Calculated properties

Mg3Pr (Fm-3m); MACE-MPA-0 (machine-learned potential); V/N: 25.4 Å^3/atom [expt.: volume 25.48 Å³/atom (diffraction)]
C$_{3}$NS$_{4}$Y$_{8}$ (R-3m), neutral S vacancy (site 1 of 2), 32-atom cell; DFT (r2SCAN); mean outward relaxation of the nearest neighbours around the defect: -0.003 Å; largest displacement magnitude among host-lattice atoms: 0.037 Å
ordered GeSb$_{2}$S$_{1.5}$Te$_{2.5}$ (Cm), Cu substituting for Ge (site 2 of 2), 1 in 6; DFT (r2SCAN) (remark: doubtful: it includes the strain energy of another functional's geometry); ΔE$_{sub}$: 0.46 eV
Fe$_{7}$PdPt$_{6}$ (P4/mmm); MACE-MPA-0 (machine-learned potential); ΔE$_{f}$: -0.21 eV/atom
Sc3Se2S (Immm), (001) surface, 22.8 Å film; DFT-LDA (remark: doubtful: it includes the strain energy of another functional's geometry); specific surface energy: 0.93 J/m2
LaAlTa2O8 (Cm), neutral O vacancy (site 4 of 8), 48-atom cell; DFT (r2SCAN); largest displacement magnitude among host-lattice atoms: 0.644 Å
TaMo2N3 (P-31m), neutral Mo vacancy (site 1 of 3), 36-atom cell; vdW-DF-C09 (remark: doubtful: the average over energy may be far from the value at the Fermi level itself, and can even change the other way); D(E) averaged from about 0.4 eV below to about 0.4 eV above E$_{F}$: 0.360 states/eV per atom
PtSe$_{4}$Te, neutral Se vacancy (next to 2 Pt and 1 Te) in a sheet, 36-atom cell, from the pure elements; hybrid DFT (HSE06); formation enthalpy: 1.27 eV
Cd$_{2}$O$_{5}$U (C2/c), neutral U interstitial, 32-atom cell, from the pure elements; hybrid DFT (HSE06) (remark: doubtful: it includes the strain energy of another functional's geometry); formation enthalpy: -6.56 eV
Y6SbTe3S2 (C2/m); DFT (r2SCAN); ΔE$_{f}$: -1.78 eV/atom
Cu2HgSnTe4 (I-42m); HISS (remark: doubtful); calculated maximum bandgap in the neighbourhood of the Fermi energy: 0.604 eV; calculated energy of the lowest unoccupied state relative to the highest occupied state: 0.604 eV
Mo$_{2}$NiRuSi$_{2}$ (R3m), neutral Ru vacancy, 24-atom cell; HSE12s; D(E) averaged from about 0.4 eV below to about 0.4 eV above E$_{F}$: 0.381 states/eV per atom; degree of spin polarisation around E$_{F}$: 67.71 %; net spin magnetization integrated over the cell: 3.991 μ_B; largest atomic spin magnetic moment: 0.804 μ_B
Ir$_{5}$Ru (P4/mmm), (110) surface, 3.8 Å film; mBEEF; calculated E$_{gap}$: 0.00 eV
CaPdNiP2, (100) slab, ≈8 Å thick, Ca → Ba substitution at the outermost Ca sites; DFT (r2SCAN); work function: 2.95 eV
magnesium cyanamide, film, in (11-20) orientation,, about 8 Å thick, with Zn for the outermost Mg; hybrid DFT (HSE06); calculated E$_{gap}$: 4.38 eV
Y2Au2SiGe (Cm); DFT (r2SCAN); G$_{H}$: 43.77 GPa; modulus of elasticity (Hill average): 113.9 GPa; energy of mixing ΔE$_{mix}$ (reference states: YAuSi and YAuGe, both in space group P63mc): 3.893 meV per atom; ν$_{H}$: 0.301; longitudinal wave velocity of the polycrystalline aggregate: 4.144 km s⁻¹; aggregate shear-wave velocity V$_{S}$: 2.210 km s⁻¹
Ta3NbPt8 (Immm); PET-OMat-S (machine-learned potential); B$_{0}$: 236 GPa
BrCuI$_{2}$ (P2$_{1}$/m); SevenNet-l3i5 (machine-learned potential); V/N: 34.4 Å^3/atom
AlRh$_{3}$ (I4/mmm), (100) surface, 5.7 Å film; DFT (PBEsol); specific surface energy: 2.58 J/m2
BaRh$_{4}$Sn$_{6}$ (I-42m), (001) surface, 14.4 Å film; DFT (PBEsol); calculated E$_{gap}$: 0.00 eV
Bi$_{2}$GaTa$_{3}$Zr$_{3}$ (P-62m); DFT (r2SCAN) (remark: doubtful: the cell's symmetry or starting geometry may have kept it from a lower structure); D(E) averaged from about 0.4 eV below to about 0.4 eV above E$_{F}$: 0.883 states/eV per atom
Br$_{5}$Sn$_{2}$Tl (Fmmm), In substituting for Sn, 1 in 8; DFT-LDA (remark: doubtful: it includes the strain energy of another functional's geometry); ΔE$_{sub}$: 0.79 eV
Co$_{8}$Nb$_{2}$TaTi (P-4m2); PBEsol+DMFT; largest local d moment surviving at long times in the paramagnet: 0.238 μ_B; maximum equal-time d-shell moment: 1.753 μ_B
MgTi$_{5}$ (P-6m2); DFT-LDA; D(E) averaged from about 0.2 eV below to about 0.2 eV above E$_{F}$: 1.066 states/eV per atom